Computed values

compound; symmetry; case; theory; remark; magnetic moment per atom [μB per atom]; lab value
RuCoIr; I4mm, #107; -; DFT-PBEsol; doubtful; 0.3; -
orthorhombic YCrO3; -; (001) biaxial strain, ε = -1%; DFT-PBE; not the ground state; 0.6; -
Mn2OSe; R-3m, #166; -; DFT-r2SCAN; -; 0.0; -
Fe3Co2Pd; P4/mmm, #123; -; optB88-vdW; -; 2.0; -
BaSrFeBiO6; F-43m; at 8 GPa; DFT-HSE06; not the ground state; 0.3; -
CrTiN2; P63/mmc, #194; at the lattice parameters of CrMoN2; DFT-PBEsol; -; 0.1; -
antiferrodistortive EuTiO3; -; -; PBE+U; -; 0.0; saturation moment per atom 1.346 μB (perovskite, slightly tetragonal at low temperature, powder, SQUID magnetometry)
MnFe2Co; R-3m, #166; [11-20] axis strained uniaxially by -1%; DFT-PBE; doubtful; 0.9; -
Y2Mn2O7; Fd-3m; -; DFT-r2SCAN; -; 0.5; saturation moment per atom 0.4818 μB (powder, 5 K, magnetization versus field)
TiV3O8; C2/m; -; DFT (LDA); -; 0.2; -
MnNi3O4; P2/m, #10; (001) biaxial strain, ε = +2%; DFT-PBEsol; -; 0.0; -
Li2NiW2O8; P-1; -; mBJ; -; 0.2; -
skutterudite FeSb3; -; -; revPBE; -; 0.2; -
Pb2NiMoO6; Fm-3m, #225; -; DFT-PBEsol; -; 0.2; -
CoNi3SiV3; Pm; -; DFT (LDA); -; 0.1; -
NiCrO4; Cmcm, #63; (001) biaxial strain, ε = +1.6%; PBE0; -; 0.3; -
MnFePtNi; P4mm; -; DFT-PBEsol; doubtful; 0.0; -
CsFeS2; Immm; +1% uniaxial strain along [010]; DFT-PBE; doubtful: it relaxed to a cell whose proportions differ from the given one's by over 8%; 0.0; -
Co10NiPd; P3m1, #156; -; WC; -; 1.5; -
GdYbAl2O6; P-3m1, #164; -; DFT-HSE06; 4f moments left out; 0.7; -
LuCo3B2; P6/mmm; on the lattice of ScCo3B2; DFT (LDA); -; 0.0; -
MnO; R-3m, #166; (0001) biaxial strain, ε = -3%; TPSS; -; 0.0; -
LaNdO3; P3m1; -; DFT (LDA); -; 0.6; -
Fe3ZnC; Pm-3m, #221; -; DFT-PBE; -; 0.8; -